Calculated properties

Calculations on scheelite-type LuAsO$_{4}$ with DFT-HSE06 yield a theoretical band gap of 5.93 eV. With optB86b-vdW, we obtain for BaSrMg$_{2}$SiGe (space group #44) (remark: doubtful: it includes the strain energy of another functional's geometry) an energy of mixing from BaSrMg2Si2 and BaSrMg2Ge2 in the P4mm structure of 0.093 meV/atom. Calculations on the potassium palladium oxide K$_{2}$PdO$_{3}$ (space group #12) with DFT-PBEsol (remark: doubtful) yield a hole mass (harmonic mean over directions) of 1.775 m_e. With DFT-PBEsol, we obtain for intermetallic MnInAl (space group #131) (remark: not the ground state) an elastic constant C13 of 43.82 GPa, an elastic constant C33 of 257.1 GPa, an elastic constant C44 of 53.52 GPa, a largest spin moment on one atom of 1.839 μB, a Poisson's ratio (Hill average) of 0.236 and a longitudinal speed of sound in a polycrystal of 5.285 km/s. Calculations on the lanthanum gallium indium oxide LaGaIn$_{2}$O$_{6}$ (space group #148) with optPBE-vdW yield a theoretical smallest direct gap of 2.453 eV. Calculations on Au3NbSe4 (space group P-43m) with TASK yield a mean electron mass of 0.24 electron masses. Calculations on the hafnium silicide HfSi (space group #225) with DFT-HSE06 yield a density of states within about 0.2 eV of the Fermi level of 0.192 states/eV per atom and a mean Fermi velocity of 5.823 10⁵ m/s. With DFT-HSE06, we obtain for intermetallic ZrCuZn$_{2}$ (space group #216) a density of states within about 0.2 eV of the Fermi level of 0.275 states/eV per atom and a mean Fermi velocity of 8.264 10⁵ m/s. With rVV10, we obtain for GeInSbSe (space group #156) an energy of formation of -0.19 eV per atom. With DFT-r2SCAN, we obtain for Ag$_{2}$ZnGeSe$_{2}$Te$_{2}$ (space group #5) an energy of formation of -0.27 eV per atom. Calculations on the hafnium zirconium oxide Hf$_{5}$ZrO$_{3}$ (space group #157) with DFT-r2SCAN yield a lowest optical phonon at the zone centre (negative if imaginary) of 98.00 cm⁻¹. With DFT-r2SCAN, we obtain for A15 Fe a volume of 12.0 Å³ per atom. Experimentally, Fe (Im-3m) has a volume of 11.64 Å³/atom (10 K, diffraction).